r²SCAN predicts that Cs2Al2As2O7 (space group C2) has a cell parameter a of 11.44 angstrom, a cell length b of 8.916 angstrom and a unit-cell edge length c of 5.490 angstrom.
GGA-PBE predicts that Bi2LaFeO6 (space group R3) has a volume of 15.5 Å³/atom.
GGA-PBE gives a neutral vacancy on the sulfur sublattice (V_S) (site 3 of 3) in Nb2S3Se (space group P3m1) (24-atom cell, from the pure elements) (remark: doubtful: it includes the strain energy of another functional's geometry) a defect formation energy of 2.24 eV.
GGA-PBEsol gives germanium replacing gallium (Ge_Ga) in In3GaTe4 (space group I-42m) (1 in 4) an energy of substitution of 0.81 eV.
r2SCAN+rVV10 gives a 2D sheet of TaMoSe4 a work function φ of 5.62 eV.
r2SCAN+D3(BJ)-ATM predicts that In4GaP5 (space group R3m) has a volume of 24.4 Å³/atom.
PBE+D3(BJ) predicts that chlorine replacing selenium (Cl_Se) (site 4 of 5) in W3MoS3Se5 (space group P3m1) (1 in 15) has an energy of substitution of 1.13 eV.
PW91 gives a neutral vacancy on the strontium sublattice (V_Sr) in SrH2 (space group Fm-3m) (24-atom cell) a computed largest energy gap near the Fermi level of 1.361 eV and a computed energy gap between occupied and unoccupied states of 0.000 eV.
PET-OMat-S (machine-learned potential) predicts that the (110) surface of YAgIn (space group I4mm) (4.9 Å film) has a surface energy of 0.65 J/m^2.
GGA-PBE predicts that GdYSb2(11-20) surface (space group R-3m) (4.4 Å film) has an average nearest-neighbor distance of 2.984 angstrom, a slab thickness between the outermost nuclei of 2.582 angstrom and a minimum distance between any two atoms of 2.977 angstrom.
DFT-LDA predicts that CoAgAl2(110) surface (space group P4/mmm) (6.0 Å film) has a work function φ of 4.97 eV.
GGA-PBE gives ZrTiN2(11-20) surface (space group R-3m) (6.2 Å film) (remark: doubtful) a mean density of states in a window of roughly ±0.2 eV centred on EF of 0.511 states/eV per atom.
r2SCAN+D3(BJ)-ATM predicts that a neutral S vacancy (site 2 of 7) in WMo3S7Se (space group P3m1) (48-atom cell) has a computed largest energy gap near the Fermi level of 0.556 eV and a computed energy gap between occupied and unoccupied states of 0.556 eV.
GGA-PBE gives antimony replacing tellurium (Sb_Te) (site 2 of 3) in Pb6SeTe5 (space group P-1) (1 in 10) an energy of substitution of 1.34 eV.
HSE06@PBE gives a 2D sheet of ε-GaTe (3 layers) a computed E_gap of 1.30 eV. Measurements on GaTe (C2/m) find a band gap of 1.67 eV (nanostructure, 4 layers, room-temperature photoluminescence peak).
GGA-PBE predicts that Bi4PO4Cl (space group C2/m) has an average electron effective mass of 0.20 m0.
SevenNet-0 (machine-learned potential) predicts that chlorine replacing oxygen (Cl_O) (next to 4 Be) in Be3ZnO4 (space group Amm2) (1 in 16) has an energy of substitution of 3.72 eV.
GGA-PBEsol gives monoclinic InGaO3(100) surface (space group C2/m) (6.4 Å film) an ionization potential of 6.82 eV.
GGA-PBEsol gives LiInO2 (space group R-3m) a mean high-frequency relative permittivity of 4.153, a directionally averaged long-wavelength refractive index of 2.038 and an optical birefringence (extraordinary minus ordinary) of -0.180.
r²SCAN gives Al2AsSb(11-20) surface (space group R3m) (8.4 Å film) a computed E_gap of 1.22 eV.
DFT-LDA gives a (111) thin film of CeSn3 (about 8 Å thick, with La for the outermost Ce) a magnetization M of 0.08 μB per atom.
GGA-PBE predicts that InAlNSb (space group R3m) has a cell parameter a of 3.944 angstrom, a unit-cell edge length c of 19.84 angstrom, a calculated density of 5.173 g/cc, an average nearest-neighbor distance of 2.175 angstrom and a minimum distance between any two atoms of 1.868 angstrom.
PBEsol+D3(BJ) predicts that a 2D sheet of 2H-SnS2 (2 layers) has an electron affinity of 5.29 eV. As measured, SnS2 (P-3m1) has an electron affinity of 4.16 eV (single crystal, 300 K, slight surface contamination, possible band bending, XPS and IPES).
rev-vdW-DF2 predicts that WC-type MoN (space group P-6m2) has a volume of 10.2 Å³/atom. In the lab, MoN (P63mc) shows a volume of 10.01 Å³/atom (diffraction).
WC gives Sr2CaPbO (space group P4/mmm) a computed E_gap of 0.00 eV.
GGA-PBEsol predicts that SiO2(110) surface (space group C222_1) (8.8 Å film) has a computed smallest direct gap of 2.791 eV. Experiment gives bulk SiO2 (P42/mnm) an optical gap of 8.75 eV (single crystal, 290 K, optical absorption threshold).
DFT-LDA predicts that B1 AlN(001) surface (10.1 Å film) has an electron affinity of 1.37 eV. In the lab, AlN (phase not stated) shows an electron affinity of 1.9 eV (clean surface, approximate).
PW91 gives Zn6SeTe5(100) surface (space group C2) (19.1 Å film) an ionization potential of 5.19 eV.
SCAN predicts that Au substituting for Cu in NiCuAl3 (space group P-3m1) (1 in 6) has a mean density of states in a window of roughly ±0.4 eV centred on EF of 0.197 states/eV per atom.
revPBE gives FeCo3Si4 (space group R3) a magnetization M of 0.12 μB per atom.
r2SCAN+rVV10 gives Hf2ZrAl (space group Pmm2) a mean density of states in a window of roughly ±0.4 eV centred on EF of 0.833 states/eV per atom.
PET-OMAD-S (machine-learned potential) gives CdZn5TeS2Se3 (space group Cm) a shear sound speed (polycrystalline) of 2.223 km s⁻¹ and a Debye temperature ΘD from the average sound velocity of 260.2 K.